{"formula": "CuGaSiO₄", "sg": "I2₁2₁2₁, orthorhombic", "case": "at 3 GPa", "xc": "r²SCAN", "volume [Å³/atom]": 11}
{"formula": "AgInAsCl", "sg": "I2₁2₁2₁, orthorhombic", "case": "-1.5% (001) biaxial strain", "xc": "SevenNet-0+D3(BJ) (machine-learned potential)", "remark": "doubtful: it relaxed to a cell whose proportions differ from the given one's by over 8%", "volume [Å³/atom]": 28}
{"formula": "Li₄EuPr₂Si₄", "sg": "Immm, orthorhombic", "xc": "PBE+U", "volume [Å³/atom]": 21}
{"formula": "CsLuCuO₃", "sg": "Imm2, orthorhombic", "xc": "LDA", "volume [Å³/atom]": 14}
{"formula": "MgCdZn2S4", "sg": "P3m1", "case": "+0.75% biaxial strain in the (0001) plane", "xc": "CHGNet 0.3.0 (machine-learned potential)", "volume [Å³/atom]": 23}
{"formula": "Cu₄ClI₃", "sg": "Cm, monoclinic", "xc": "GGA-PBEsol", "volume [Å³/atom]": 24}
{"formula": "HfSi₂O₆", "sg": "C2, monoclinic", "xc": "SevenNet-0 (machine-learned potential)", "volume [Å³/atom]": 17}
{"formula": "B2 IrAl", "sg": "Pm3̄m, cubic", "xc": "MACE-MPA-0 (machine-learned potential)", "volume [Å³/atom]": 14}
{"formula": "SrFe₂Al₂O₇", "sg": "C2/c, monoclinic", "xc": "PBE+U", "volume [Å³/atom]": 14}
{"formula": "InGaNAs", "sg": "R3m", "case": "-2% biaxial strain in the (0001) plane", "xc": "GGA-PBE", "volume [Å³/atom]": 19}
{"formula": "Ir₅Ni₃Ge₄", "sg": "Pmm2, orthorhombic", "case": "at 4 GPa", "xc": "SevenNet-0 (machine-learned potential)", "remark": "doubtful: it relaxed to a cell whose proportions differ from the given one's by over 8%", "volume [Å³/atom]": 14}
{"formula": "Cs₂NaYCl₆", "sg": "Fm3̄m, cubic", "xc": "GGA-PBEsol", "volume [Å³/atom]": 30, "experimental value": "volume = 30.97 Å³/atom (diffraction)"}